crystal & space group & system & measured & theory & result \\
\hline
MoH₃F₃ & R3m & P = 12 GPa & - & GW (G0W0@PBE) & theoretical Eg (direct) 5.158 eV \\
Cs₂K₄I₅Br & Amm2 & +3.6% shear, axes [001] and [010] & - & HSE06 & theoretical Eg (direct) 4.767 eV; orientationally averaged effective hole mass (harmonic average) 1.230 m_e; E(ε) − E(0) 0.502 meV/atom; shear component of the stress tensor 0.107 GPa \\
3R-YCuO₂ & - & (0001)-plane biaxial strain: +2% & - & OFR2 & theoretical Eg (direct) 2.721 eV \\
CsS3 & P-1 & - & - & EV93 & theoretical Eg (direct) 1.986 eV \\
HgSiS & P3m1 & - & - & v2-sregTM & theoretical Eg (direct) 1.060 eV \\
C₅H₃BrOS & P2₁/c & - & - & LDA & theoretical Eg (direct) 2.557 eV \\
Mg4CdHgS6 & P1 & - & - & PBEsol & theoretical Eg (direct) 2.052 eV \\
Bi₃SbSeTe₅ & Pm & +1% (001) biaxial strain, out-of-plane dimension fixed & - & r2SCAN+D3(BJ) & theoretical Eg (direct) 0.453 eV \\
Rb₂NaCoH₆ & P3̄m1 & +3.6% shear, axes [0001] and [11̄00] & - & PBEsol & theoretical Eg (direct) 1.861 eV \\
C₆HI₂N₃O₆ & C2 & P = 1.5 GPa & - & r2SCAN & theoretical Eg (direct) 2.086 eV \\
XeF2 & I4/mmm & at 4 GPa & - & B1WC & theoretical Eg (direct) 3.940 eV \\
BaSrAg₂O₈ & P1 & at the lattice parameters of BaSrCu₂O₈ & - & MN15 & theoretical Eg (direct) 4.348 eV \\
parawollastonite-type cadmium metasilicate & - & +2% strain along [010], no Poisson relaxation & unstrained CdSiO3 (P21/c): band gap 5.1 eV (powder, 10 K, synchrotron UV-VUV luminescence excitation edge) & PBEsol+D3 & theoretical Eg (direct) 2.608 eV \\
SbNO & I2₁2₁2₁ & -4.5% strain along [001], no Poisson relaxation & - & AM05 & theoretical Eg (direct) 1.607 eV \\
C₃H₉ClSi & P2₁/m & - & - & HSE06+D3 & theoretical Eg (direct) 7.242 eV \\
Pb₄Sn₄SeTe₇ & R3m & - & - & HSE06 & theoretical Eg (direct) 0.646 eV \\